Compound & Symmetry & Case & Functional & Result & observed \\
\hline
LaBiAl2O6 (lanthanum bismuth aluminum oxide) & Imm2 & silicon incorporated on the bismuth sublattice (Si_Bi), 1 in 4 & HSE06 hybrid DFT & lattice parameter along the a axis 5.352 angstrom; lattice parameter b 7.409 angstrom; unit cell dimension c 5.475 angstrom; relative change in volume per atom -0.698 % & - \\
Ca2TaPt3Si4 (calcium tantalum platinum silicide) & C222 & gold incorporated on the platinum sublattice (Au_Pt) (4-fold site), 1 in 9 & r2SCAN meta-GGA & lattice parameter along the a axis 5.840 angstrom; lattice parameter b 5.850 angstrom; unit cell dimension c 10.54 angstrom; ⟨d⟩ from the doped site to its 4 NNs 2.628 angstrom; relative change in volume per atom 0.664 % & - \\
MgZn7S5Se3 & P3m1 & Te substituting for S (site 5 of 5), 1 in 15 & r2SCAN meta-GGA & lattice parameter along the a axis 3.922 angstrom; unit cell dimension c 25.77 angstrom; ⟨d⟩ from the doped site to its 4 NNs 2.636 angstrom; relative change in volume per atom 1.687 % & - \\
Sc3SnO (scandium tin oxide) & Pm-3m & - & r2SCAN meta-GGA & lattice parameter along the a axis 4.434 angstrom & - \\
Sr3Al2MoO9 (strontium aluminum molybdenum oxide) & P-3m1 & - & r2SCAN meta-GGA & lattice parameter along the a axis 5.422 angstrom; unit cell dimension c 6.670 angstrom & - \\
intermetallic V3Cr5 & Im-3m & - & r2SCAN meta-GGA & lattice parameter along the a axis 5.755 angstrom & - \\
intermetallic Fe2Rh3Cu & P-3m1 & - & DFT (PBEsol) & lattice parameter along the a axis 4.169 angstrom; unit cell dimension c 10.20 angstrom; calculated density 10.47 g/cc; average nearest-neighbor distance 2.516 angstrom; minimum nearest-neighbour distance 2.485 angstrom & - \\
Al3In3PAs5 & P1 & nitrogen incorporated on the phosphorus sublattice (N_P), 1 in 4 & r2SCAN meta-GGA & lattice parameter along the a axis 4.114 angstrom; lattice parameter b 8.181 angstrom; unit cell dimension c 9.197 angstrom; ⟨d⟩ from the doped site to its 4 NNs 2.141 angstrom; relative change in volume per atom -2.302 % & - \\
Cd3ZnSeTe3 & Pmm2 & Sb substituting for Cd (next to 1 Se and 3 Te), 1 in 12 & r2SCAN meta-GGA & lattice parameter along the a axis 4.452 angstrom; lattice parameter b 8.968 angstrom; unit cell dimension c 6.474 angstrom; ⟨d⟩ from the doped site to its 4 NNs 3.023 angstrom; relative change in volume per atom 1.450 % & - \\
Cu2STe & I-42d & - & DFT (PBEsol) & lattice parameter along the a axis 5.442 angstrom; unit cell dimension c 10.91 angstrom; calculated density 5.896 g/cc; average nearest-neighbor distance 2.290 angstrom; average distance d_avg from Cu to the 2 nearest atoms 2.210 angstrom & - \\
CaTi2O4 (calcium titanium oxide) & Cmcm & platinum incorporated on the calcium sublattice (Pt_Ca), 1 in 6 & r2SCAN meta-GGA & lattice parameter along the a axis 3.050 angstrom; lattice parameter b 9.732 angstrom; unit cell dimension c 10.17 angstrom; ⟨d⟩ from the doped site to its 6 NNs 2.450 angstrom; relative change in volume per atom 0.993 % & - \\
AlIn2PAs2 & Pm & - & r2SCAN meta-GGA & lattice parameter along the a axis 7.211 angstrom; lattice parameter b 4.166 angstrom; unit cell dimension c 10.23 angstrom; calculated density 4.729 g/cc; average nearest-neighbor distance 2.502 angstrom; β angle of the conventional unit cell 90.04 deg & - \\
intermetallic NbWMoCu & F-43m & - & r2SCAN meta-GGA & lattice parameter along the a axis 6.284 angstrom & - \\
Sc4TiN4 (scandium titanium nitride) & I4/m & - & r2SCAN meta-GGA & lattice parameter along the a axis 7.014 angstrom; unit cell dimension c 4.501 angstrom & - \\
monoclinic MgBa2Si2O7 & - & - & HSE06 hybrid DFT & lattice parameter along the a axis 8.432 angstrom; lattice parameter b 10.76 angstrom; unit cell dimension c 8.469 angstrom & a = 8.417, b = 10.719, c = 8.45 Å (X-ray powder diffraction, on the paper's own axes) \\
MgYCu4 & F-43m & Au substituting for Cu, 1 in 16 & r2SCAN meta-GGA & lattice parameter along the a axis 7.213 angstrom; ⟨d⟩ from the doped site to its 6 NNs 2.632 angstrom; relative change in volume per atom 1.865 % & - \\
Mo4Ti4C3N5 & P3m1 & tungsten incorporated on the molybdenum sublattice (W_Mo) (site 2 of 4), 25% W & r2SCAN meta-GGA & lattice parameter along the a axis 2.919 angstrom; unit cell dimension c 21.91 angstrom; ⟨d⟩ from the doped site to its 6 NNs 2.205 angstrom; relative change in volume per atom -0.013 % & - \\
MgHfN2 (magnesium hafnium nitride) & R-3m & - & r2SCAN meta-GGA & lattice parameter along the a axis 3.173 angstrom; unit cell dimension c 15.31 angstrom; calculated density 8.616 g/cc; average nearest-neighbor distance 2.213 angstrom; average distance d_avg from Hf to the 6 nearest atoms 2.194 angstrom & - \\
MnAsS4 & C2/m & - & r²SCAN+rVV10 & lattice parameter along the a axis 11.63 angstrom; lattice parameter b 3.389 angstrom; unit cell dimension c 5.942 angstrom; calculated density 3.712 g/cc; average nearest-neighbor distance 2.338 angstrom; β angle of the conventional unit cell 99.61 deg & - \\
CuRhSiS4 & Imma & Pb substituting for Rh, 1 in 4 & r2SCAN meta-GGA & lattice parameter along the a axis 6.911 angstrom; lattice parameter b 7.115 angstrom; unit cell dimension c 9.845 angstrom; ⟨d⟩ from the doped site to its 6 NNs 2.693 angstrom; relative change in volume per atom 4.790 % & - \\
intermetallic MgRh5Zn4 & P4/mmm & - & r2SCAN meta-GGA & lattice parameter along the a axis 3.006 angstrom; unit cell dimension c 15.03 angstrom & - \\
Ga3BN3P & P3m1 & - & r2SCAN meta-GGA & lattice parameter along the a axis 3.184 angstrom; unit cell dimension c 10.55 angstrom & - \\
PdCs2I2Cl4 & I4/mmm & rubidium incorporated on the cesium sublattice (Rb_Cs), 1 in 8 & r2SCAN meta-GGA & lattice parameter along the a axis 8.200 angstrom; unit cell dimension c 8.904 angstrom; ⟨d⟩ from the doped site to its 18 NNs 4.066 angstrom; relative change in volume per atom -0.696 % & - \\
In2Al2PAs3 & P-4m2 & S substituting for P, 1 in 4 & r2SCAN meta-GGA & lattice parameter along the a axis 4.139 angstrom; unit cell dimension c 11.71 angstrom; ⟨d⟩ from the doped site to its 4 NNs 2.625 angstrom; relative change in volume per atom 0.703 % & - \\